First-principles data

* rhombohedral WS$_2$: MACE-MPA-0+D3(BJ) (machine-learned potential) volume 17.7 Å^3/atom; vs measured: volume 17.74 Å³/atom (diffraction)
* tantalum sulfide (TaS$_2$), 2D sheet: SevenNet-0 (machine-learned potential) lowest q = 0 optical phonon frequency ν$_{opt}$ (minus sign if imaginary) 125.6 cm⁻¹
* monoclinic GaAl$_5$Sb$_3$As$_3$ in #6: HSE06@PBE calculated lowest direct bandgap 1.189 eV
* tetragonal HfO$_2$, -1.5% equibiaxial strain in (001): DFT (PBE) (remark: doubtful) harmonic average of the effective mass of holes over crystal directions 1.231 m0
* tetragonal barium lead tin oxide (BaPbSn$_2$O$_6$) in #121, -3% equibiaxial strain in (001): DFT (PBE) ε$_⊥$ (normal to the (001) plane) 2.787 %
* Sc3V3N8 in P-6: DFT (PBEsol) calculated lowest direct bandgap 1.123 eV
* ReTe2, sheet: CHGNet 0.3.0 (machine-learned potential) (remark: without LO-TO splitting) highest-frequency Γ mode without LO–TO splitting 185 cm⁻¹
* orthorhombic Ag-Cu-Bi compound AgCuBi$_2$ in #71: DFT (PBE) density of states N(E) averaged over approximately E$_F$ ± 0.2 eV 0.425 states/eV per atom, avg. Fermi velocity v$_F$ 8.087 10⁵ m/s
* tetragonal yttrium gallium nitride (YGaN$_2$) in #115, [001] axis strained uniaxially by -1.5%: DFT (PBE) cell length a 3.521 Å, lattice constant c 4.809 Å, calculated density 5.198 g/cm^3, mean distance to the closest neighbouring atom 2.090 Å, shortest Ga nearest-neighbour distance 2.043 Å, longest Ga bond length in the first coordination shell 2.043 Å
* monoclinic MgHg$_3$Ge$_2$Se$_8$ in #5, +1.6% equibiaxial strain in (001): PBEsol+D3(BJ) volume 25.5 Å^3/atom
* rhombohedral titanium silicide (Ti$_2$Si) in #166: DFT (PBE) second-order elastic constant C$_{33}$ 159.0 GPa, second-order elastic constant C$_{44}$ 88.96 GPa
* B2 NiAl in #221, -1.6% equibiaxial strain in (110): DFT (PBEsol) lowest q = 0 optical phonon frequency ν$_{opt}$ (minus sign if imaginary) 296.4 cm⁻¹
* monoclinic titanium molybdenum iridium silicide (Ti$_2$MoIrSi$_4$) in #6, -1.5% equibiaxial strain in (001): DFT (PBE) cell length a 4.768 Å, b-axis lattice constant 3.797 Å, lattice constant c 6.329 Å, calculated density 7.194 g/cm^3, mean distance to the closest neighbouring atom 2.451 Å, shortest Mo nearest-neighbour distance 2.464 Å
* tetragonal scandium ruthenium palladium carbide (Sc$_2$Ru$_3$Pd$_3$C$_2$) in #115: PET-OMat-S (machine-learned potential) B$_0$ 191 GPa
* rhombohedral ordered HgS$_{0.5}$Se$_{0.5}$ in #160: PET-OMat-S (machine-learned potential) formation energy from the elements -0.15 eV per atom
* hexagonal lanthanum telluride (LaTe) in #186: DFT (PBEsol) (remark: doubtful: it relaxed to a cell whose proportions differ from the given one's by over 8%) formation energy from the elements -0.93 eV per atom; vs measured: LaTe (Fm-3m): formation enthalpy -279.2 kJ/mol (298 K, Knudsen effusion mass spectrometry)
* monoclinic Sn$_2$PbSeTe$_2$ in #11: PET-OMat-S (machine-learned potential) B$_0$ 39 GPa
* klockmannite CuSe: DFT (PBEsol) density of states N(E) averaged over approximately E$_F$ ± 0.4 eV 0.336 states/eV per atom
* hexagonal tungsten nitride (WN$_2$) in #194: DFT (PBE) (remark: without LO-TO splitting) highest-frequency Γ mode without LO–TO splitting 1093 cm⁻¹
* MnNiBr4 in P4/nbm: vdW-DF2 formation energy from the elements -0.83 eV per atom
* hexagonal tin antimonide (Sn$_3$Sb$_4$) in #176: r2SCAN meta-GGA formation energy from the elements 0.22 eV per atom
* tetragonal Cu-Hg compound CuHg$_3$ in #139: DFT (PBEsol) formation energy from the elements 0.19 eV per atom
* CrB in Cmcm: DFT (PBEsol) (remark: without LO-TO splitting) highest-frequency Γ mode without LO–TO splitting 841 cm⁻¹
* monoclinic yttrium indium nitride (Y$_3$InN$_4$) in #12: SevenNet-l3i5 (machine-learned potential) volume 14.4 Å^3/atom